Calculated properties

Formula; Symmetry; System; expt.; Method; Remark; Result
MnCuSb; I-4m2; [110] axis strained uniaxially by -1%; -; PET-OMat-S (machine-learned potential); -; V/N 18.9 A^3/atom
LaYPt4Ga4; P4mm; +2% biaxial strain in the (001) plane; -; r2SCAN meta-GGA; doubtful; "total density of states (TDOS) at EF 0.608 states/eV per atom; strain energy Es 2.028 meV atom⁻¹"
Ir2ThSi2; P4/nmm; -1.5% biaxial strain parallel to (001); -; r2SCAN meta-GGA; doubtful; "electronic DOS in a window of about ±0.2 eV centered on the Fermi energy 0.476 states/eV per atom; strain energy Es 7.098 meV atom⁻¹"
HfTi2BaO6; P4/mmm; under 4 GPa; -; revTPSS; -; electronic DOS in a window of about ±0.2 eV centered on the Fermi energy 0.453 states/eV per atom
NbHfPb2O6; P4/mmm; +1.5% biaxial strain parallel to (100); -; CHGNet 0.3.0 (machine-learned potential); -; V/N 14.4 A^3/atom
8H-SiC; -; +1.6% biaxial strain parallel to (10-10); unstrained SiC (α, P63mc): electron mass 0.6 m_e (averaged effective mass); DFT (PBEsol); -; conduction-band effective mass 0.38 m_0
open-framework Si (Si24); Cmcm; -1.5% biaxial strain parallel to (100); unstrained Si (Si24, orthorhombic, Cmcm): band gap 1.3 eV (direct, approximate value); GFN1-xTB (tight binding); -; calculated VBM–CBM gap 0.38 eV
Cr2WMoPb4O12; I4/mmm; -; -; rSCAN; "not the ground state; doubtful"; V/N 12.3 A^3/atom
ZnMn2Se4; Fd-3m; -; -; DFT (PBE); -; magnetic moment per atom 1.13 μ_B/atom
PbSnI6; -; sheet; -; DFT (PBEsol); -; calculated smallest direct gap 1.006 eV
thenardite (Na2SO4); -; -; static permittivity 7.9 (298 K); PBE+D3(BJ); -; ε(0) 5.4
Ti2WZrC4; R-3m; -; -; DFT (PBEsol); -; electronic DOS in a window of about ±0.2 eV centered on the Fermi energy 0.280 states/eV per atom
Os2ScY4Mg; R-3m; under 4.5 GPa; -; PET-OMat-S (machine-learned potential); -; V/N 21.3 A^3/atom
Hg2Be2S3Se; P3m1; -; -; DFT (PBE); -; conduction-band effective mass 0.11 m_0
Ti2BaCaO6; P4mm; -; -; LDA+U; -; calculated smallest direct gap 2.740 eV
NbTaP2; Imm2; -; -; rVV10; -; V/N 16.3 A^3/atom
SnGaC2; R-3m; under 7.5 GPa; -; DFT-LDA; -; V/N 11.3 A^3/atom
Ni3Ga2VO8; R-3m; -; -; PBE+U; -; E_form -1.90 eV/atom
sillimanite (Al2SiO5); Pnma; -; -; DFT (PBEsol); -; longest Si bond length in the first coordination shell 1.655 Å
PtAl7; Cmmm; -; -; DFT (PBE); doubtful: the k-mesh, or the interpolation on it, may be too coarse; electronic DOS in a window of about ±0.2 eV centered on the Fermi energy 0.357 states/eV per atom
AlScO3; R3c; -; -; optB88-vdW; doubtful: it includes the strain energy of another functional's geometry; E_form -3.60 eV/atom
Al2W3Ti3C4; P-3m1; -; -; PET-OMat-S (machine-learned potential); -; E_form -0.50 eV/atom
smithsonite (ZnCO3); -; -; -; mBJ; -; directionally averaged hole effective mass (harmonic mean) 2.071 m_0
TaPb2FeO6; Pmna; -; -; PBEsol+U; "not the ground state; doubtful: it includes the strain energy of another functional's geometry"; energy difference ΔE with respect to the C2/m ordered configuration 8.116 meV atom⁻¹
NbMo; Imma; -; -; DFT (PBE); without LO-TO splitting; top zone-centre optical mode 246 1/cm
SnO2; C2; +2% biaxial strain parallel to (001); unstrained SnO2 (P42/mnm): volume 11.91 Å³/atom (diffraction); PET-OMAD-S (machine-learned potential); -; V/N 27.1 A^3/atom
Mo3S4Se2; P3m1; lattice fixed to that of Hf3S4Se2; -; DFT-LDA; doubtful; electronic DOS in a window of about ±0.2 eV centered on the Fermi energy 0.567 states/eV per atom
WTeMo2O12; P4; -1.5% biaxial strain parallel to (100); -; DFT (PBEsol); doubtful; directionally averaged hole effective mass (harmonic mean) 1.768 m_0
Ga2AlSbAs2; P3m1; +2% biaxial strain parallel to (10-10); -; PW91; doubtful: it includes the strain energy of another functional's geometry; strain energy Es -3.160 meV atom⁻¹
MnCuRbN2; P-4m2; under 1.5 GPa; -; DFT (PBE); -; magnetic moment per atom 0.60 μ_B/atom
B3 MgO; -; -; MgO (Fm-3m): static permittivity 9.65; DFT-LDA; -; ε(0) 5.7
TiAlSnLaO6; F-43m; [111] axis strained uniaxially by +1%; -; DFT (PBE); doubtful: the cell's symmetry or starting geometry may have kept it from a lower structure; "directionally averaged hole effective mass (harmonic mean) 0.886 m_0; strain energy Es 0.909 meV atom⁻¹; uniaxial stress (tension positive) 2.764 GPa"